AuZnGa [P-62m]
functional: SevenNet-0 (machine-learned potential)
C11: 99.71 GPa
C12: 88.83 GPa
C13: 65.04 GPa
C33: 65.33 GPa
C44: -0.99 GPa

MgSn3O4 [I4mm]
functional: MACE-MPA-0+D3(BJ) (machine-learned potential)
C11: 158.7 GPa
C12: 15.06 GPa
C13: 22.52 GPa
C33: 28.18 GPa
C44: 3.79 GPa

Zn<sub>2</sub>PCl [P3m1]
functional: PBE+D3(BJ)
remark: doubtful
C11: 67.32 GPa
C12: 80.58 GPa
C13: 12.17 GPa
C33: 44.19 GPa
C44: 7.48 GPa

CoCu3Al2 [R-3m]
functional: PET-OMat-S (machine-learned potential)
C11: 105.3 GPa
C12: 104.2 GPa
C13: 91.97 GPa
C33: 114.1 GPa
C44: 19.40 GPa

TaNbSe<sub>8</sub>I [I422]
functional: MACE-MPA-0 (machine-learned potential)
C11: 32.66 GPa
C12: 25.44 GPa
C13: 11.14 GPa
C33: 92.70 GPa
C44: -3.15 GPa
highest Gamma-point phonon wavenumber of the calculated cell: 261.9 cm-1

RuPd<sub>2</sub>NiGe<sub>2</sub> [P4/nmm]
functional: SevenNet-0 (machine-learned potential)
C11: 171.9 GPa
C12: 161.0 GPa
C13: 141.3 GPa
C33: 264.2 GPa
C44: -12.15 GPa

Ag3Cl2F [I4/mmm]
functional: PET-MAD-S 1.6 (machine-learned potential)
C11: 52.09 GPa
C12: 47.30 GPa
C13: 39.43 GPa
C33: 85.93 GPa
C44: -6.24 GPa
highest Gamma-point phonon wavenumber of the calculated cell: 289.9 cm-1

Na<sub>2</sub>LiSbO<sub>4</sub> [P-6m2]
functional: DFT-PBEsol
remark: doubtful
C11: 101.4 GPa
C12: 104.5 GPa
C13: 30.15 GPa
C33: 66.73 GPa
C44: 34.65 GPa

Mn2CoNi [P4/mmm]
functional: MEAM (force field)
remark: doubtful: it relaxed to a cell whose proportions differ from the given one's by over 8%
C11: 110.0 GPa
C12: 225.7 GPa
C13: 156.0 GPa
C33: 216.2 GPa
C44: 88.76 GPa

Mn<sub>2</sub>CoAu [P4/mmm]
functional: DFT-PBEsol
remark: not the ground state
C11: 224.4 GPa
C12: 109.4 GPa
C13: 156.6 GPa
C33: 194.2 GPa
C44: 111.3 GPa
VRH Poisson's ratio: 0.334

Hf<sub>3</sub>As<sub>2</sub>S<sub>3</sub> [P-62m]
functional: PET-OMAD-S (machine-learned potential)
remark: doubtful: the cell is unstable against strain in DFT
C11: 230.2 GPa
C12: 99.17 GPa
C13: 33.08 GPa
C33: 141.2 GPa
C44: -1.95 GPa

Hg<sub>2</sub>In [I4/mmm]
functional: PET-OMat-S (machine-learned potential)
C11: 31.37 GPa
C12: 31.17 GPa
C13: 27.59 GPa
C33: 37.85 GPa
C44: 4.66 GPa

Sb [Fm-3m]
functional: PET-OMat-S (machine-learned potential)
C11: 46.63 GPa
C12: 61.46 GPa
C44: 4.58 GPa

zinc-blende GaSb
functional: DFT (LDA)
remark: doubtful
C11: 75.64 GPa
C12: 33.50 GPa
experimental value: C11 = 88.4 GPa (at 298 K, from ultrasonic wave velocities), C12 = 40.4 GPa (ZnS type, single crystal, adiabatic)

NaAgTiWO6 [R3]
functional: LDA+U
C11: 301.8 GPa
C12: 144.7 GPa
C13: 131.1 GPa
C33: 275.1 GPa
C44: -22.22 GPa
highest Gamma-point phonon wavenumber of the calculated cell: 923.0 cm-1

ordered Hf<sub>0.25</sub>Zr<sub>0.75</sub> [P-6m2]
functional: SevenNet-0 (machine-learned potential)
C11: 103.3 GPa
C12: 85.72 GPa
C13: 93.80 GPa
C33: 91.44 GPa
C44: 13.16 GPa

Ni<sub>2</sub>AuSn [Fm-3m]
functional: SevenNet-0 (machine-learned potential)
C11: 155.0 GPa
C12: 161.4 GPa
C44: 33.75 GPa

Fe<sub>2</sub>Ni [I4/mmm]
functional: PET-OMat-S (machine-learned potential)
C11: 318.0 GPa
C12: 49.05 GPa
C13: 132.1 GPa
C33: 310.0 GPa
C44: 76.61 GPa

InTiF<sub>4</sub> [P-43m]
functional: SevenNet-0 (machine-learned potential)
C11: 14.83 GPa
C12: 17.51 GPa
C44: -13.83 GPa

beta-Na<sub>3</sub>SbS<sub>4</sub>
functional: PET-OMat-S (machine-learned potential)
remark: doubtful: the cell is unstable against strain in DFT
C11: 31.69 GPa
C12: 14.43 GPa
C44: -4.27 GPa

LiY<sub>3</sub>S<sub>3</sub>Se<sub>2</sub> [P-62m]
functional: DFT-PBE
C11: 53.65 GPa
C12: 44.59 GPa
C13: 18.68 GPa
C33: 48.21 GPa
C44: -2.52 GPa

Pb<sub>3</sub>Hf<sub>2</sub>TiO<sub>9</sub> [P3m1]
functional: SevenNet-0 (machine-learned potential)
C11: 213.5 GPa
C12: 108.1 GPa
C13: 73.59 GPa
C33: 195.3 GPa
C44: -40.21 GPa
highest Gamma-point phonon wavenumber of the calculated cell: 778.6 cm-1

ordered InP<sub>0.8</sub>Sb<sub>0.2</sub> [R3m]
functional: DFT-PBEsol
remark: doubtful: the cell is unstable against strain in DFT
C11: 71.51 GPa
C12: 71.75 GPa
C13: 34.23 GPa
C33: 112.4 GPa
C44: 24.04 GPa

PbSnSTe [R3m]
functional: DFT-PBE
remark: doubtful: the cell is unstable against strain in DFT
C11: 64.17 GPa
C12: 29.84 GPa
C13: 22.25 GPa
C33: 39.76 GPa
C44: -5.95 GPa